Compound, Space group, Case, Method, Work function [eV], observed
Ni3Al2Si3 (011) surface, No. 59, no spin, r2SCAN meta-GGA, 4.7, -
Zr5Tl6C4, P-3m1, (0001) surface, r2SCAN meta-GGA, 3.1, -
CaPb3 (111) surface, No. 221, -, r2SCAN meta-GGA, 3.6, -
Mn2Ni3Si (11-20) surface, No. 194, -, r2SCAN meta-GGA, 4.1, -
Mg2Ni3Cu (10-17) surface, No. 166, no spin, r2SCAN meta-GGA, 3.9, -
γ-MoC (11-20) surface, No. 187, -, DFT-LDA, 4.5, MoC (phase not stated): work function = 3.8 eV
ScCoGa, Pnma, (010) surface, r2SCAN meta-GGA, 4.0, -
Rh4AgIn5 (310) surface, No. 83, -, r2SCAN+rVV10, 4.6, -
Ag3As2O7 (011) surface, No. 62, -, r2SCAN meta-GGA, 6.6, -
LiRh4InGa4 (210) surface, No. 83, -, r2SCAN+rVV10, 3.9, -
epsilon-ZrH2, I4/mmm, (112) surface, r2SCAN meta-GGA, 3.4, -
Tb5Ag2Sb (010) surface, No. 33, -, r2SCAN+rVV10, 2.9, -
Ta4PdPb (001) surface, No. 129, -, r2SCAN+rVV10, 4.4, -
Fe3Ni (113) surface, No. 65, -, r2SCAN meta-GGA, 4.6, -
La6(NH2)2As5 (100) surface, No. 14, -, r2SCAN+D4, 1.4, -
Ni2ZnGa, Fm-3m, "(331) surface, no spin", r2SCAN meta-GGA, 4.7, -
Cu3P (10-11) surface, No. 194, -, r2SCAN+rVV10, 4.8, Cu3P (P63cm): work function = 5.2 eV (photoelectron yield spectroscopy)
NiPtP6, C2/m, (100) surface, r2SCAN meta-GGA, 5.3, -
Zr2Si (111) surface, No. 140, -, r2SCAN+rVV10, 3.7, -
NaBi2Te4 (0001) surface, No. 166, -, r2SCAN+rVV10, 5.7, -
AlB2-type MgB2 (10-12) surface, No. 191, -, r2SCAN meta-GGA, 3.5, -
CsZr4N5, P63/mmc, (0001) surface, r2SCAN+rVV10, 2.3, -
MnGa3, P42/mnm, (112) surface, r2SCAN meta-GGA, 4.3, -
Cu3Au-type Ni3Pt (111) surface, -, -, r2SCAN meta-GGA, 4.9, -
Zr3WC4, P63/mmc, (10-10) surface, r2SCAN meta-GGA, 3.8, -
TiV2Ru2 (110) surface, No. 139, -, r2SCAN meta-GGA, 4.5, -
TiTc2Si (311) surface, No. 225, -, r2SCAN meta-GGA, 3.8, -
NiGe2 (111) surface, No. 127, no spin, r2SCAN meta-GGA, 4.7, -
Hf4P2N3 (0001) surface, No. 166, -, r2SCAN meta-GGA, 5.2, -
LiCu3 (111) surface, No. 221, -, r2SCAN meta-GGA, 4.0, -
PrNiGe3 (111) surface, No. 65, no spin, r2SCAN meta-GGA, 3.7, -
Pt5Si4, P21/m, (11-3) surface, DFT-LDA, 5.2, -